{"compound": "Cd3F2Br4", "space_group": "I4/mmm", "method": "PET-MAD-S 1.6 (machine-learned potential)", "average volume per atom [A^3/atom]": 30.1}
{"compound": "wurtzite MgO", "space_group": "P63mc", "system": "(11-20) surface, 6.6 Å film", "method": "LDA", "electron affinity (EA) [eV]": 3.00, "lab value": "MgO (rocksalt, Fm-3m): electron affinity 0.85 eV (300 K)"}
{"compound": "ordered WS₁.₅Te₀.₅", "space_group": "Pmc2₁", "system": "ultrathin sheet, N = 2 layers", "method": "r2SCAN+rVV10", "remark": "doubtful", "electron affinity (EA) [eV]": 3.35}
{"compound": "rhombohedral BN", "system": "neutral missing nitrogen atom (VN), simulation box of 32 atoms", "method": "HSE06", "remark": "doubtful", "net μ_spin per cell [μB]": 0.997}
{"compound": "A15 Nb3Pt", "space_group": "Pm-3n", "method": "LDA", "average volume per atom [A^3/atom]": 16.5, "lab value": "volume 16.96 Å³/atom (diffraction)"}
{"compound": "ordered Mg₀.₅Zn₀.₅Te", "space_group": "R3m", "method": "HSEsol", "calculated min. direct gap [eV]": 2.167}
{"compound": "Hf₂ZrC₃", "space_group": "Immm", "method": "PBE", "unit-cell edge length a [Å]": 3.303, "unit cell dimension b [Å]": 4.670, "cell length c [Å]": 9.910, "mass density [g cm⁻³]": 10.52, "average nearest-neighbor distance [Å]": 2.328, "closest atom–atom distance [Å]": 2.325}
{"compound": "TiSnS2Se2", "space_group": "P3m1", "system": "neutral Se vacancy (next to 3 Ti), 24-atom cell", "method": "r2SCAN+D3(BJ)", "average nearest-neighbor outward relaxation at the defect site [Å]": 0.258, "maximum host-atom displacement Δr_max [Å]": 0.290}
{"compound": "Cs3Rb3Cl3IBr2", "space_group": "Cmm2", "system": "S substituting for Br, 1 in 6", "method": "PBEsol", "net μ_spin per cell [μB]": 1}
{"compound": "TiNbRu₂ (110)", "space_group": "Fm3̄m", "system": "d_slab = 4.4 Å", "method": "r²SCAN", "surface energy per unit area [J m-2]": 2.24}
{"compound": "GaAl₅As₆", "space_group": "Pmm2", "method": "r²SCAN", "average volume per atom [A^3/atom]": 22.9}
{"compound": "α-Ti (0001)", "space_group": "P6₃/mmc", "system": "d_slab = 4.6 Å", "method": "PBEsol", "E_vac − EF [eV]": 3.78, "lab value": "work function 4.45 eV (hcp, (0001) face)"}
{"compound": "BeGa2Ti3", "space_group": "P-3m1", "method": "revPBE", "DOS near EF (about ±0.4 eV) [states/eV per atom]": 0.912}
{"compound": "NbSi₃C₄", "space_group": "P3m1", "method": "r²SCAN", "DOS near EF (about ±0.4 eV) [states/eV per atom]": 0.289}
{"compound": "TaWMo (010)", "space_group": "Fmm2", "system": "d_slab = 4.6 Å", "method": "PET-OMat-S (machine-learned potential)", "surface energy per unit area [J m-2]": 2.68}
{"compound": "cooperite (PtS)", "system": "(101)-oriented surface, d_slab = 12.2 Å", "method": "PBE0@PBE", "ionization potential [eV]": 6.69}